compound, space group, system, theory, result, expt.
orthorhombic TiMoVN3, Imm2, -, MACE-MPA-0 (machine-learned potential), volume 9.4 Å³/atom, -
monoclinic TaNb5Mo6Al4, C2, (001) plane strained biaxially by +1.2%, SevenNet-l3i5 (machine-learned potential), volume 16.8 Å³/atom, -
trigonal ordered Hg0.25Zn0.75S, P3m1, -, Stillinger-Weber (force field), shear modulus (Hill average) 25.21 GPa; Young's modulus (Hill average) 68.65 GPa; elastic constant C11 119.3 GPa; elastic constant C12 63.61 GPa; elastic constant C13 63.54 GPa; elastic constant C33 123.8 GPa, -
L12 titanium trialuminide, -, -, GGA-PBEsol, density 3.473 g/cm³; mean distance to the nearest neighbour 2.792 Å; lattice constant a 3.949 Å; mean distance from the Al site to its 12 nearest neighbours 2.792 Å, "a = 4.001 Å (metastable L1_2, AuCu3 type, made by mechanical alloying); TiAl3 (I4/mmm): density 3.4 g/cm³"
trigonal Ge2SbGaTe5, P3m1, -, rev-vdW-DF2, energy of formation -0.12 eV/atom, -
GeSi5N8, F-43m, -, HSE06@PBE, calculated smallest direct gap 4.870 eV, -
monoclinic ordered In0.5Ga0.5N, Cm, [100] axis strained uniaxially by -1.5%, RPBE, hole mass (harmonic mean over directions) 0.154 m_e, -
LiCuZrS3, Cmcm, +1.5% biaxial strain in the (001) plane, PET-MAD-S 1.6+D3(BJ) (machine-learned potential), volume 18.2 Å³/atom, -
tetragonal Sr2ZrNbO6, P4/mmm, -, GGA-PBE, density 5.409 g/cm³; mean distance to the nearest neighbour 2.213 Å; lattice constant a 4.118 Å; lattice constant c 8.243 Å; mean distance from the Nb site to its 6 nearest neighbours 2.044 Å, -
monoclinic SrScGa8, C2/m, -, GGA-PBEsol, energy of formation -0.33 eV/atom, -
6R-PbI2, R-3m, -, HSE, calculated band gap 2.80 eV, PbI2 (P-3m1): band gap 2.34 eV (298 K)
rhombohedral ordered Mg0.5Zn0.5O, R3m, -, revPBE+D3, calculated band gap 1.85 eV, "Mg0.5Zn0.5O (alloy, P63mc): band gap 4.5 eV (film)"
CdSiNSb, P3m1, at 0.5 GPa, PBE0, calculated band gap 0.85 eV, -
orthorhombic PbSrZr2O6, Amm2, -, MACE-MPA-0 (machine-learned potential), lowest optical phonon at the zone centre (negative if imaginary) -48.78 cm⁻¹, -
cubic TiMoHf2, Fm-3m, -, r²SCAN, net moment 0.00 μB/atom, -
10H-silicon carbide, P3m1, -, GFN1-xTB (tight binding), mean electron mass 0.60 m_e, SiC (phase not stated): electron mass 0.6 m_e